Simulation summary

## Pt4NiCuAl9 (Cm), neutral Pt vacancy (site 1 of 4), 45-atom cell
PBEsol results
average DOS within approximately ±0.4 eV of the Fermi level: 0.442 states/eV per atom

## orthorhombic tellurium (Te) (P212121, No. 19), (010) facet, 12.7 Å film
WC results
valence band maximum below the vacuum level: 4.58 eV
lab value: Te (P3121): ionisation energy = 4.9 eV (sum of gap and electron affinity)

## tetragonal VCrPd14 (P4/mmm, No. 123), neutral point defect Va_Pd (site 4 of 5), 32-atom cell
HSE06 results
remark: doubtful
net magnetic moment of the simulation cell (spin only): 5.958 μB

## triclinic ReSTe (P-1, No. 2)
HSE06+D3 results
cell volume per atom: 21.8 A^3/atom
lab value: ReSTe (F-43m): volume = 21.19 Å³/atom (diffraction)

## Nb5AlSn2 (I4/mcm), (101) surface, 6.9 Å film
r2SCAN results
computed Eg: 0.00 eV

## orthorhombic Ca6Pt5Ag (010) surface (Cmmm, No. 65), 22.0 Å film
r2SCAN results
average nearest-neighbor distance ⟨dNN⟩: 2.958 Å
z_max − z_min of the slab's atomic positions: 20.02 Å
minimum nearest-neighbour distance: 2.854 Å

## rhombohedral In3Te (R-3m, No. 166)
PET-MAD-S 1.6 (machine-learned potential) results
cell volume per atom: 29.5 A^3/atom

## hexagonal La3HfBi5 (P63/mcm, No. 193), point defect Pb_Bi (7-fold site), 10% Pb
MGGAC results
average DOS within approximately ±0.4 eV of the Fermi level: 0.352 states/eV per atom

## rhombohedral Sc2CoSnO6 (R3, No. 146), point defect N_O (site 1 of 2), 1 in 24
r2SCANh results
remark: doubtful: the cell isn't fully relaxed
computed largest energy gap near the Fermi level: 1.819 eV
computed E_LUMO − E_HOMO: 1.819 eV
net magnetic moment of the simulation cell (spin only): 13 μB
maximum spin magnetic moment on a single atom: 2.953 μB

## cotunnite HfO2 (Pnma), Si substituting for Hf, 1 in 16
HSE06 results
energy of substitution: 3.74 eV

## tetragonal SrIrCoSi2 (I-4m2, No. 119), point defect Rh_Co, 1 in 5
r2SCAN+rVV10 results
average DOS within approximately ±0.4 eV of the Fermi level: 0.341 states/eV per atom

## hexagonal RhZn2Ga (11-20) surface (P63/mmc, No. 194), 10.4 Å film
GAM results
work function φ: 4.33 eV